formula	space group	system	theory	remark	volume [Å³/atom]	experiment
Ti4Co3Ni	Amm2	-	HSE	-	13.0	-
Ti4PdCu	I422	-	EAM (force field)	-	16.9	-
GeSiC	Ima2	-	PET-OMAD-S (machine-learned potential)	-	13.5	-
TaTi3C4	Pm-3m	-	GGA-PBEsol	-	10.2	-
Sc3Y2Ga2N7	R3m	-	MACE-MPA-0 (machine-learned potential)	-	11.9	-
Cr3Fe	Cmcm	-	GGA-PBEsol	-	10.9	-
CsTl2OCl	P4/mbm	-	GGA-PBEsol	-	28.8	-
NdBiO2Te	P2_1/m	-	MACE-MPA-0 (machine-learned potential)	-	22.7	-
Heusler Ni2CuSn	-	under biaxial strain of -1% in the (111) plane	HSE	-	12.8	unstrained Ni2CuSn (Fm-3m): volume 13.05 Å³/atom (diffraction)
Pd2Ni3B2	C2/m	-	PET-OMat-S (machine-learned potential)	-	10.5	-
Pd2Se3	R-3m	-	r2SCAN+rVV10	-	19.6	-
AgSn2Se3	C2/m	Immm-type ordering	MACE-MPA-0 (machine-learned potential)	-	24.9	-
LuWO4	I4_1/a	-	GGA-PBEsol	-	11.8	-
YPd4Cu2Si	R-3m	under biaxial strain of -0.75% in the (0001) plane	PET-OMat-S (machine-learned potential)	-	15.4	-
K2CaMnV2O8	P-3m1	-	PET-OMat-S (machine-learned potential)	-	14.6	-
LaCoC2	P4/nmm	-	MACE-MPA-0 (machine-learned potential)	-	13.0	-
CrV2WN4	P-6m2	-3% uniaxial strain along [0001]	SOGGA	-	8.5	-
Al2GeSe	I-42d	at 4 GPa	SCAN0	-	22.1	-
CdI2-type TiTe2	-	under biaxial strain of -3% in the (11-20) plane	optB88-vdW	-	27.2	unstrained TiTe2 (P-3m1): volume 26.76 Å³/atom (diffraction)
Pb3SnS2Se2	Pmm2	+1.5% [100] uniaxial strain	r²SCAN	-	27.9	-
CaAgBi	P6_3mc	-	vdW-DF3-opt2	-	26.2	-
MoMnNi6	P-6m2	-	GGA-PBEsol	-	11.1	-
SbP	C2/m	at a pressure of 0.5 GPa	GGA-PBEsol	-	25.8	-
Sr4PBiS	I4mm	-	HSE	-	35.3	-
Sc2Ti2Ni7Pd5	I-42m	-	r²SCAN	-	13.4	-
CaOF	C2/m	-	SevenNet-0 (machine-learned potential)	-	13.4	-
ZnHg4S4Se	P1	-	HSE	doubtful: two programs disagree under PBEsol	25.4	-
Ti6Al3C2N	P6322	-0.75% biaxial strain in the (0001) plane	r²SCAN	-	13.5	-
Ba2SrRuS6	R-3	-	MACE-MPA-0 (machine-learned potential)	-	26.4	-
PbTa2O6	P-31m	-	HSE	-	14.6	-
La2Si2O7	C2/m	-	MS1	-	14.8	La2Si2O7 (P-1): volume 13.17 Å³/atom (diffraction)
BaCo2Ga5	Immm	-	SevenNet-l3i5 (machine-learned potential)	-	18.7	-